Formula, Space group, Case, lab value, Theory, Remark, V/N [A^3/atom]
S7O6F30, R-3, -, -, r²SCAN+rVV10, -, 11.0
mercuric tungstate, Cmcm, -, "HgWO4 (C2/c): volume 13.47 Å³/atom (295 K, diffraction)", HSE06, -, 13.5
Sr2SnP2, Immm, -, -, PET-OMAD-S (machine-learned potential), -, 24.5
BaPt, P6_3/mmc, -, "volume 30.01 Å³/atom (293 K, diffraction)", HSE06, -, 30.5
TiPt2S2Se4, P-3m1, -1% biaxial strain in the (0001) plane, -, rev-vdW-DF2, -, 20.5
Pb2SeBr2, R-3m, -3.6% uniaxial strain along [1-100], -, rev-vdW-DF2, -, 32.4
Ti2Pd3NiGe3, Amm2, -0.75% biaxial strain in the (001) plane, -, r2SCAN, -, 15.0
MgCd2Te3, Cc, -, -, PET-OMat-S (machine-learned potential), -, 35.7
CoAu2SnIn, P3m1, spins ferromagnetic, -, PBEsol, -, 18.7
scheelite-type rubidium perrhenate, -, +1% biaxial strain in the (100) plane, -, PET-MAD-S 1.6 (machine-learned potential), -, 18.7
Cs2LiYI6, Fm-3m, -, -, HSE06, -, 43.5
Ni9ZnBi2, P4/mmm, -, -, SevenNet-0 (machine-learned potential), -, 13.1
Pb2SnS3, Pmmn, -, -, AM05, doubtful, 25.7
TiSn3O8, Immm, -1% biaxial strain in the (001) plane, -, HSE06, -, 11.4
tungsten(IV) sulfide, P-6m2, -, WS2 (R3m): volume 17.74 Å³/atom (diffraction), rev-vdW-DF2, -, 18.5
PrAuO3, R-3c, -, -, SOGGA, doubtful: the cell isn't fully relaxed, 13.2
RbNiO6I, P312, -, -, r2SCAN, -, 15.3
niobium diarsenide, C2/m, -3% biaxial strain in the (100) plane, "unstrained NbAs2 (C2/m): volume 18.01 Å³/atom (295 K, diffraction)", PBEsol, -, 17.0
NbWSe5, P2_1/m, -, -, r²SCAN+rVV10, -, 22.0
PdAl2, Fm-3m, -0.5% biaxial strain in the (110) plane, -, HSE12s, -, 17.0
W2Mo2CrN5, P3m1, +1.5% uniaxial strain along [0001], -, PET-OMat-S (machine-learned potential), -, 10.1
ordered Mg0.5Zn0.5Pt3, Fm-3m, -2.4% biaxial strain in the (111) plane, -, r²SCAN+SOC, -, 14.5
C6H18N8O6S2, P-1, -, "volume 9.19 Å³/atom (100 K, diffraction)", MACE-MPA-0+D3(BJ) (machine-learned potential), -, 9.5
Al2Ti2O7, C2/c, -, -, rigid-ion Morse (force field), -, 12.0
cadmium iron oxide, Imma, -, -, PBEsol, -, 11.3
Ga2TaSbO8, Cmmm, at 6 GPa, -, mBEEF, -, 10.6
Y2C3N6, C2/m, -2.4% biaxial strain in the (001) plane, -, PBEsol, -, 12.0
NiPbH6, R-3m, -2.4% biaxial strain in the (10-10) plane, -, HSE06, -, 8.8
LaCo, P6_3/mmc, -1% biaxial strain in the (0001) plane, -, PBEsol, -, 21.2
lead monotelluride, P6_3/mmc, started as wurtzite, "PbTe (Fm-3m): volume 33.61 Å³/atom (298 K, diffraction)", PBEsol, -, 41.5
LiMgLa2Ru2Si4, C222, -, -, PBEsol, -, 17.9
W2Ta2S5Te3, P3m1, -, -, rev-vdW-DF2, -, 21.3